- InPS4 (space group I-4): HSE computed energy gap 3.58 eV [measured: band gap 3.44 eV]
- Pd2S3 (space group Pmmn): r²SCAN+rVV10 computed energy gap 0.23 eV
- ferroelectric lithium niobate (space group R3c): an optimally tuned hybrid with spin-orbit coupling computed energy gap 5.45 eV [measured: optical gap 3.94 eV (ferroelectric, congruent, UV-VIS absorption)]
- CuAu-ordered GaSb₀.₅As₀.₅ (space group P4̄m2): r²SCAN+rVV10 computed energy gap 0.30 eV [measured: GaSb0.5As0.5 (alloy, F-43m): band gap 0.81 eV]
- orthorhombic calcium metatantalate: HSE computed energy gap 5.15 eV [measured: CaTa2O6 (phase not stated): band gap 4.0 eV]
- HfZr₂Ni intermetallic (space group Cmcm): r²SCAN computed energy gap 0.00 eV
- ordered W₀.₇₅Mo₀.₂₅S₂ (space group P6̄m2): HSE computed energy gap 1.37 eV [measured: W0.75Mo0.25S2 (alloy, P63/mmc): band gap 2.27 eV (1 layer, 300 K, scanning tunnelling spectroscopy)]
- Ba₂Bi₃ intermetallic (space group Immm): GGA-PBEsol computed energy gap 0.00 eV [measured: band gap 0 eV (a metal, no gap)]